Q: What does r2SCANh give for Zn₂Ta₂O₇ [C2/m]?
A: The volume per atom is 13.4 Å^3/atom.

Q: What does HSE06 give for Y₂MgSe₄ spinel?
A: The volume per atom is 28.1 Å^3/atom.

Q: What does r2SCAN give for Ti₂In₂N [R-3m]?
A: The volume per atom is 16.5 Å^3/atom.

Q: What does r2SCAN give for ordered MgTe₀.₇₅S₀.₂₅ [Pmm2]?
A: The volume per atom is 30.6 Å^3/atom.

Task: estimate the r2SCAN result for Hf₄Ir₂In₅ [P2/m].
Answer: volume per atom 20.9 Å^3/atom

Q: What does r2SCAN give for Hf₂InB [P6₃/mmc]?
A: The volume per atom is 19.0 Å^3/atom.

Task: estimate the r2SCAN result for LaNi [Cmcm].
Answer: volume per atom 22.7 Å^3/atom

Task: estimate the r2SCAN result for NpAl₃ [Pm-3m].
Answer: volume per atom 19.4 Å^3/atom

Q: What does PBEsol give for ordered Zr₀.₁₂₅Ti₀.₈₇₅N [Fm-3m]?
A: The volume per atom is 9.6 Å^3/atom.

Q: What does r2SCAN give for Lu₁₆V₁₅O₆₀(PO₄) [I-4m2]?
A: The volume per atom is 12.7 Å^3/atom.

Q: What does r2SCAN give for double perovskite Sr₂YOsO₆?
A: The volume per atom is 13.8 Å^3/atom.

Q: What does r2SCAN give for Ba₂AgCd [Amm2]?
A: The volume per atom is 38.4 Å^3/atom.

Q: What does r2SCAN+rVV10 give for Dy₂AsS [Pmmn]?
A: The volume per atom is 22.4 Å^3/atom.

Q: What does r2SCAN+rVV10 give for double perovskite Sr₂AlTaO₆?
A: The volume per atom is 11.7 Å^3/atom.

Task: estimate the r2SCAN result for Cu₂As₂O₇ [C2/m].
Answer: volume per atom 12.3 Å^3/atom
In experiments on Cu2As2O7 (C2/c), the volume is 12.40 Å³/atom (293 K, diffraction).

Q: What does r2SCAN give for La3CoGe3 [Imm2]?
A: The volume per atom is 24.8 Å^3/atom.